Calculated properties

| compound | space group | case | functional | remark | result | measured |
|---|---|---|---|---|---|---|
| Nb₂TaCN₂ | #156 | - | PET-MAD-S 1.6 (machine-learned potential) | - | Voigt–Reuss–Hill shear modulus 185.0 GPa; aggregate Young's modulus Y (VRH) 449.7 GPa; elastic stiffness constant C11 504.9 GPa; elastic stiffness constant C12 133.6 GPa; elastic stiffness constant C13 111.0 GPa; elastic stiffness constant C33 662.3 GPa | - |
| LaRu₂P₂ | #139 | - | DFT (r2SCAN) | - | density of states within about 0.2 eV of the Fermi energy 0.520 states/eV per atom; direction-averaged ωp 4.357 eV; free-carrier plasma energy in the ab plane 3.887 eV; Drude plasma frequency for light polarized along c 5.170 eV; direction-averaged ρλ 13.78 10⁻¹⁶ Ω m²; in-plane ρλ product 18.55 10⁻¹⁶ Ω m² | - |
| Ca₂SeS | #123 | - | DFT (LDA) | - | computed band gap Eg 1.8 eV | - |
| NaHg₂ | #191 | - | DFT (LDA) | - | average volume per atom 22 Å³/atom | volume = 23.58 Å³/atom (diffraction) |
| TaSiC₂ | #156 | - | DFT-PBEsol | - | θD from the mean sound velocity 514.8 K | - |
| YZn₅ | #191 | - | DFT-PBEsol | without LO-TO splitting | maximum zone-center phonon frequency (no LO-TO splitting) 251 1/cm | - |
| rock-salt potassium chloride | #225 | - | r2SCAN+D4 | - | average volume per atom 31 Å³/atom | volume = 30.94 Å³/atom (diffraction) |
| niobium iron antimonide half-Heusler | - | at 6 GPa | GW (G₀W₀@PBE) | - | computed band gap Eg 0.3 eV | NbFeSb (F-43m) at ambient pressure: band gap = 0.51 eV (at an unstated temperature, from high-temperature transport measurements) |
| rock-salt NaBr | Fm-3m | +3% biaxial strain in the (111) plane | HSE06@PBE | - | computed band gap Eg 5.0 eV | unstrained NaBr (NaCl structure, Fm-3m): band gap = 7.5 eV (approximate value) |
| NbCu | #194 | - | PET-OMAD-S (machine-learned potential) | - | average volume per atom 16 Å³/atom | - |
| RuGe2 | I4/mmm | - | DFT (r2SCAN) | - | density of states within about 0.2 eV of the Fermi energy 0.691 states/eV per atom; mean Fermi velocity ⟨vF⟩ 4.695 10⁵ m/s; electron spin polarization in an energy window around EF -38.55 %; largest local spin magnetic moment μ_spin 0.743 μ_B | - |
| Pt₂GeSi | #123 | on the lattice of Ru2GeSi | DFT (r2SCAN) | without LO-TO splitting | maximum zone-center phonon frequency (no LO-TO splitting) 367 1/cm | - |
| InAlN₂ | #166 | -1% biaxial strain in the (0001) plane | DFT-PBEsol | - | out-of-plane strain normal to (0001) 0.407 % | - |
| α-Zr | P63/mmc | - | DFT (r2SCAN) | - | room-temperature resistivity 42 μΩ-cm | resistivity = 41.7 μΩ cm (273 K) |
| zinc-blende ZnS | #216 | - | DFT-PBEsol | - | bulk elastic modulus 79 GPa | bulk modulus = 75.2 GPa (sphalerite, isotropic polycrystal average) |
| MgZnO₂ | #156 | +0.75% biaxial strain in the (0001) plane | MACE-MPA-0 (machine-learned potential) | - | strain energy per atom 0.866 meV/atom; mean in-plane stress (negative in compression) 1.486 GPa | - |
| AlB2N2P | P3m1 | +0.75% biaxial strain in the (0001) plane | DFT-PBE | - | average volume per atom 10 Å³/atom | - |
| GaAlNP | #25 | - | rSCAN | - | average volume per atom 15 Å³/atom | - |
| zinc-blende GaAs | F-43m | -4.5% biaxial strain in the (001) plane | GFN1-xTB (tight binding) | - | strain energy per atom 28.45 meV/atom; mean in-plane stress (negative in compression) -4.537 GPa | - |
| MgHg₂Te₃ | #119 | - | PET-OMAD-S (machine-learned potential) | - | ΔHf -0.4 eV per atom | - |
| CaF2-type cobalt disilicide | - | -3% uniaxial strain along [001] | DFT-PBEsol | - | crystal density 5.140 g/cm³; ⟨dNN⟩ 2.295 Å; d_min(Si–first shell) 2.295 Å; longest Si bond length in the first coordination shell 2.295 Å; mean strain normal to the load axis 1.143 % | unstrained CoSi2 (cubic, Fm-3m): density = 4.94 g/cm³ (theoretical density) |
| CuS2 | Pnnm | - | DFT-PBEsol | - | density of states within about 0.2 eV of the Fermi energy 0.410 states/eV per atom; Voigt–Reuss–Hill shear modulus 37.05 GPa; aggregate Young's modulus Y (VRH) 98.39 GPa; VRH Poisson's ratio 0.328; polycrystalline longitudinal sound velocity 5.675 km s⁻¹; S-wave velocity of the polycrystalline material 2.873 km s⁻¹ | - |
| rock-salt calcium sulfide | #225 | at 4 GPa | DFT-PBE | - | elastic stiffness constant C44 34.10 GPa; VRH Poisson's ratio 0.245; polycrystalline longitudinal sound velocity 6.974 km s⁻¹; S-wave velocity of the polycrystalline material 4.055 km s⁻¹; θD from the mean sound velocity 478.9 K | - |
| α-tungsten | - | - | DFT-PBEsol | - | density of states within about 0.2 eV of the Fermi energy 0.462 states/eV per atom; mean Fermi velocity ⟨vF⟩ 8.221 10⁵ m/s; Voigt–Reuss–Hill shear modulus 157.7 GPa; aggregate Young's modulus Y (VRH) 407.4 GPa; elastic stiffness constant C11 548.6 GPa; elastic stiffness constant C12 213.8 GPa | shear modulus = 160 GPa (isotropic-solid value), Young's modulus = 406 GPa (bcc, 298 K), C11 = 501 GPa (cubic, single crystal, 293 K), C12 = 206 GPa (single crystal) |
| ScAlN₂ | #156 | - | PET-OMAD-S (machine-learned potential) | - | ΔHf -1.5 eV per atom | - |
| Mo₂GeSi₃ | #99 | - | DFT-PBEsol | - | min. optical phonon freq. at Γ (imag. as negative) 164.7 1/cm; basal-plane ρe-ph at 300 K 18.80 μΩ-cm; phonon contribution to the c-axis resistivity at 300 K 13.22 μΩ-cm; e-ph coupling constant 0.092; electron MFP at 300 K 33.51 nm | - |
| Sn₂GeSi | #115 | +3% uniaxial strain along [001], other dimensions held | B3LYP | - | computed smallest direct gap 0.697 eV | - |
| MgHgS₂ | #115 | - | DFT (r2SCAN) | - | hole effective mass mh* harmonically averaged over directions 0.421 m₀; Voigt–Reuss–Hill shear modulus 17.48 GPa; aggregate Young's modulus Y (VRH) 47.74 GPa; elastic stiffness constant C11 91.31 GPa; elastic stiffness constant C12 37.73 GPa | - |
| Heusler LiPd2Ge | Fm-3m | -1% uniaxial strain along [001] | PBE+SOC | - | computed band gap Eg 0.0 eV | unstrained LiPd2Ge (Fm-3m): band gap = 0 eV (a metal, no gap) |
| CaF2 | Fm-3m | - | DFT-PBEsol | - | bulk elastic modulus 87 GPa | bulk modulus = 86.4 GPa (fluorite) |
| TiSi₂C₃ | #119 | - | DFT-PBE | - | hole effective mass mh* harmonically averaged over directions 0.726 m₀ | - |
| rock-salt calcium selenide | #225 | at 1 GPa | PET-OMAD-S (machine-learned potential) | - | Voigt–Reuss–Hill shear modulus 33.67 GPa; aggregate Young's modulus Y (VRH) 83.10 GPa; elastic stiffness constant C11 122.5 GPa; elastic stiffness constant C12 16.89 GPa; elastic stiffness constant C44 24.71 GPa; VRH Poisson's ratio 0.234 | - |